DFT results

compound & space group & system & method & remark & result & expt. \\
\hline
NiCoSi & No. 216 & fixed PtNiSi cell & revPBE & - & magnetization M 0.66 μ_B/atom & - \\
Al2SeS & R3m & - & r²SCAN & - & theoretical minimum direct energy gap 2.820 eV & - \\
Zr2Ag & No. 139 & - & GGA-PBE & - & crystal density 7.480 g/cm³; mean nearest-neighbour (NN) spacing 3.042 Å; length of lattice vector a 3.256 Å; unit-cell parameter c 12.16 Å; shortest Ag nearest-neighbor distance 3.042 Å & a = 3.246, c = 12.004 Å (X-ray powder diffraction) \\
Al2GaN3 & No. 36 & (001) in-plane biaxial strain of -2.4% & r²SCAN & - & average high-frequency dielectric constant 4.515 & - \\
MgO & - & - & DFT-LDA & - & theoretical minimum direct energy gap 4.597 eV & band gap = 7.8 eV (rock-salt, approximate) \\
Fe3Co4Pt & Cmmm & +2.4% uniaxial strain along [001] & AM05 & - & DOS within ~0.2 eV of E_F 0.702 states/eV per atom; near-E_F spin polarization -54.86 %; highest spin moment of any atom 2.754 μ_B & - \\
CdI2-type MgI2 & No. 164 & (0001) in-plane biaxial strain of -1% & PBE+D3(BJ) & - & length of lattice vector a 4.080 Å; unit-cell parameter c 6.864 Å; crystal density 4.668 g/cm³; mean nearest-neighbour (NN) spacing 2.899 Å; minimum distance from I to its nearest neighbors 2.899 Å; longest I–X distance (X = first-shell neighbor) 2.899 Å & unstrained MgI2 (CdI2 type, P-3m1): a = 4.15 Å; unstrained MgI2 (hexagonal, P-3m1): density = 4.43 g/cm³ \\
CuLi2O2 & No. 71 & - & r²SCAN & without LO-TO splitting & highest optical phonon frequency at Γ 633 cm-1 & - \\